Calculated properties

formula	space group	system	experimental value	functional	remark	result
MgCo6Si6	P6/mmm	-	-	r²SCAN	-	average volume per atom 11.6 Å3/atom
ZnTlInO4	R3m	-	-	PBE	-	ΔEf -1.13 eV per atom
Y4As2Se3	P-6m2	-	-	PET-MAD-S 1.6+D3(BJ) (machine-learned potential)	-	average volume per atom 27.6 Å3/atom
NaYbS2	R-3m	-	-	PBEsol	-	me* 0.49 mₑ
SrCaTi2O6	I-42m	-	-	rigid-ion Morse (force field)	-	average volume per atom 11.7 Å3/atom
PdFeZn2	P4/mmm	-	-	PBE	without LO-TO splitting	highest optical phonon frequency at Γ 230 cm^-1
wurtzite gallium(III) nitride	-	+2% uniaxial strain along [0001]	-	Stillinger-Weber (force field)	-	strain energy 4.397 meV/atom; σ (uniaxial, tension positive) 6.185 GPa
alpha-Si3N4	P31c	+1.5% biaxial strain in the (0001) plane	unstrained Si3N4 (P31c): optical gap 5.6 eV (powder, diffuse reflectance edge)	PBE	-	calculated electronic band gap 4.37 eV